{"formula": "F6 Mg1 Zn2", "sg": "P-31m", "case": "at 8 GPa", "xc": "SevenNet-l3i5+D3(BJ) (machine-learned potential)", "volume per atom [Å3/atom]": 10.6}
{"formula": "D022 NbPd3", "sg": "I4/mmm", "case": "ε_biax = -1% in the (110) plane", "xc": "r2SCAN+SOC", "volume per atom [Å3/atom]": 15.1, "measured": "unstrained NbPd3 (I4/mmm): volume = 15.01 Å³/atom (diffraction)"}
{"formula": "TlSe-type InGaTe2", "sg": "I4/mcm", "xc": "DFT-r2SCAN", "volume per atom [Å3/atom]": 30.9}
{"formula": "Ba2 O9 V3", "sg": "P2_1", "case": "ε_biax = -0.5% in the (001) plane", "xc": "DFT-r2SCAN", "volume per atom [Å3/atom]": 14.8, "measured": "unstrained Ba2 O9 V3 (P21): volume = 14.70 Å³/atom (diffraction)"}
{"formula": "YPt2Zn", "sg": "I4/mmm", "xc": "DFT (LDA)", "volume per atom [Å3/atom]": 16.6}
{"formula": "ordered La3Zn2Al0.5Ga0.5", "sg": "I4/mmm", "xc": "DFT-PBEsol", "volume per atom [Å3/atom]": 25.4}
{"formula": "Hf2SnS6", "sg": "P-3m1", "case": "at 1 GPa", "xc": "SCAN+rVV10", "volume per atom [Å3/atom]": 21.8}
{"formula": "K1 S2 Y1", "sg": "P-3m1", "xc": "BEEF-vdW", "volume per atom [Å3/atom]": 26.9, "measured": "K1 S2 Y1 (R-3m): volume = 25.54 Å³/atom (293 K, diffraction)"}
{"formula": "ferroelectric LiTaO3", "sg": "R3c", "case": "+1.6% biaxial strain in the (10-10) plane", "xc": "PET-MAD-S 1.6 (machine-learned potential)", "volume per atom [Å3/atom]": 10.7, "measured": "unstrained LiTaO3 (R3c): volume = 10.56 Å³/atom (diffraction)"}
{"formula": "Cu2 Lu1", "sg": "Fd-3m", "xc": "SevenNet-l3i5 (machine-learned potential)", "volume per atom [Å3/atom]": 16.4}
{"formula": "Na2 O4 Rb1 Sb1", "sg": "I-42m", "xc": "DFT-PBEsol", "volume per atom [Å3/atom]": 17.0}
{"formula": "Cd1 Mg2 O3", "sg": "P-3m1", "case": "at 2 GPa", "xc": "r2SCAN+rVV10", "volume per atom [Å3/atom]": 10.3}